First-principles data

| Compound | Symmetry | System | lab value | Method | Remark | Result |
|---|---|---|---|---|---|---|
| LaAgBi2 | P4/nmm | - | - | N12 | doubtful: it relaxed to a cell whose proportions differ from the given one's by over 8% | computed band gap 0.00 eV |
| NbAs2 | No. 12 | (100)-plane biaxial strain: +3% | unstrained NbAs2 (C2/m): volume 18.01 Å³/atom (295 K, diffraction) | r2SCAN meta-GGA | - | volume 19.0 Å³/atom |
| GaAlNa2Se4 | No. 121 | - | - | GGA-PBEsol | doubtful | hole conductivity effective mass (directional harmonic mean) 0.604 m₀ |
| Pt4Ta3 | No. 139 | - | - | HISS | - | volume 16.2 Å³/atom |
| Ga2Ag2S3Te | No. 156 | at the lattice parameters of In2Ga2S3Te | - | DFT-LDA | - | density of states within about 0.2 eV of the Fermi energy 0.423 states/eV per atom |
| ScTi2PtN | I4/mcm | - | - | rSCAN | - | ΔE_f -1.47 eV per atom |
| ScCsGeBr6 | No. 149 | - | - | GGA-PBEsol | - | softest optical mode frequency at q = 0 (negative if unstable) 22.04 cm-1; direction-averaged optical dielectric constant 3.679; polarization-averaged long-wavelength refractive index 1.918; linear birefringence (e-ray index minus o-ray index) -0.307 |
| ZnLiP | No. 129 | - | - | HSE06 hybrid DFT | - | computed minimum vertical band gap 1.941 eV |
| GaAlTe3 | No. 9 | - | - | DFT-LDA | - | electron effective mass 0.26 m₀ |
| ZnMgO2 | No. 187 | pressure: 4.5 GPa | ZnMgO2 (alloy, P63mc): band gap 4.5 eV (film) | HSE06@PBE | - | computed minimum vertical band gap 3.971 eV |
| GaPtZr | No. 194 | -0.75% [11-20] uniaxial strain | - | r2SCAN meta-GGA | - | volume 17.1 Å³/atom |
| AlHf2N | No. 12 | - | - | r2SCAN meta-GGA | - | volume 15.7 Å³/atom |
| LaCuAl3 | I4mm | - | - | r2SCAN meta-GGA | - | lattice parameter along the a axis 4.291 Å; cell parameter along the c axis 10.64 Å; mass density 4.803 g/cm^3; average nearest-neighbor distance 2.599 Å; minimum first-shell coordination distance d_min of La 3.193 Å; longest La bond length in the first coordination shell 3.420 Å |
| Sb3AsNb4O16 | No. 1 | - | - | r2SCAN meta-GGA | without LO-TO splitting | ω_max(Γ) 910 cm-1 |
| Rh4MgCa3N4 | No. 121 | - | - | r2SCAN meta-GGA | - | mass density 5.557 g/cm^3; average nearest-neighbor distance 2.065 Å; lattice parameter along the a axis 5.287 Å; cell parameter along the c axis 13.09 Å; average distance from Ca to its 4 nearest neighbors 2.534 Å; average distance from Mg to its 4 nearest neighbors 2.343 Å |
| NbW2C | Cmcm | - | - | DFT-LDA | - | density of states within about 0.2 eV of the Fermi energy 0.575 states/eV per atom |
| Sc2In2S | R-3m | - | - | AM05 | - | volume 21.9 Å³/atom |
| AlGa5In2P8 | No. 156 | - | - | DFT-LDA | - | hole conductivity effective mass (directional harmonic mean) 0.298 m₀ |
| Cd2Sr2SiGe | No. 99 | - | - | DFT-LDA | - | density of states within about 0.2 eV of the Fermi energy 0.220 states/eV per atom; ħω_p,c 0.836 eV |
| Cd5SSeTe3 | No. 160 | -0.8% [0001] uniaxial strain | - | HSE06 hybrid DFT | - | mean strain normal to the load axis 0.235 % |
| Cu3Cs3As2 | No. 166 | - | - | GGA-PBEsol | - | elastic stiffness c33 43.25 GPa; elastic stiffness c44 10.00 GPa; highest Γ-point phonon frequency of the simulation cell 286.5 cm-1; Poisson's ratio ν_H in the Hill approximation 0.341; isotropic aggregate V_P 2.506 km/s; transverse sound velocity v_t of the polycrystalline aggregate 1.230 km/s |
| Fe2YS3 | No. 164 | - | - | TM | not the ground state | volume 17.7 Å³/atom |
| Mo2RuNb | No. 216 | - | - | GGA-PBEsol | without LO-TO splitting | ω_max(Γ) 211 cm-1 |
| Ge8SiC | Imm2 | - | - | GGA-PBEsol | - | ΔE_f 0.26 eV per atom |